Computed values

CaAl2Si2-type As2BaCd2 (P-3m1, #164); GGA-PBEsol; density: 6.363 g cm⁻³; avg. NN distance rNN: 2.838 Å; a-axis lattice constant: 4.503 Å; unit-cell parameter c: 7.608 Å; As-site bond length averaged over the 4 nearest neighbours: 2.749 Å [lab value: a = 4.492, c = 7.689 Å (powder X-ray diffraction)]
BaO6SnTi2 (Pmm2, #25); GGA-PBEsol; density: 5.723 g cm⁻³; avg. NN distance rNN: 2.005 Å; a-axis lattice constant: 3.903 Å; b: 7.768 Å; unit-cell parameter c: 4.285 Å; Sn-site bond length averaged over the 8 nearest neighbours: 2.606 Å
HgLi3 (Pm-3m, #221); r2SCAN+rVV10; N(E) within ~0.2 eV of EF: 0.342 states/eV per atom; average Fermi velocity: 8.820 10⁵ m/s
O3SrTi (Imma, #74); GGA-PBEsol (remark: doubtful); mh* (harmonic average over directions): 1.471 m₀
AlAsGaP (R3m, #160); MS2; mh* (harmonic average over directions): 0.267 m₀
CoRuTaTi (P4mm, #99); PET-OMat-S (machine-learned potential); bulk modulus K: 201 GPa
Al2LiNaO4 (Pc, #7), +1% biaxial strain in the (100) plane; WC; mh* (harmonic average over directions): 2.748 m₀
SrCa6Ge (P4/mmm); SevenNet-0 (machine-learned potential) (remark: without LO-TO splitting); highest optical phonon frequency at Γ: 169 cm^-1
half-Heusler BiNiSc; GW (G0W0 from PBE); calculated E_gap: 0.49 eV
MoNb2Ru9 (P4/mmm, #123), -4.5% biaxial strain in the (110) plane; r²SCAN; N(E) within ~0.4 eV of EF: 0.940 states/eV per atom; E_strained − E_unstrained: 120.7 meV/atom; half-trace of the in-plane stress tensor (compression negative): -30.29 GPa
O4SiTi (Cmmm, #65), +2.4% uniaxial strain along [100]; GGA-PBE (remark: without LO-TO splitting); highest optical phonon frequency at Γ: 816 cm^-1
MoSeTe3V (P3m1, #156); rev-vdW-DF2; largest atomic spin magnetic moment: 0.825 μ_B
Li2AuGe (F-43m), on the lattice of Li2AuSn; PBE+D3(BJ) (remark: without LO-TO splitting); highest optical phonon frequency at Γ: 326 cm^-1
Ga4SSe2Te (P3m1, #156); PBEsol+D3; lowest Γ-point phonon frequency excluding acoustic modes (imaginary reported as negative): 24.10 cm^-1
BiSb3Te6 (Cm, #8), +2.4% biaxial strain in the (100) plane; PBE+D3(BJ); a-axis lattice constant: 19.61 Å; b: 4.403 Å; unit-cell parameter c: 7.636 Å; density: 6.804 g cm⁻³; avg. NN distance rNN: 3.057 Å; smallest first-neighbour distance of bismuth: 3.092 Å
CdFe4Li3O8 (C2/m, #12); r²SCAN; largest atomic spin magnetic moment: 4.080 μ_B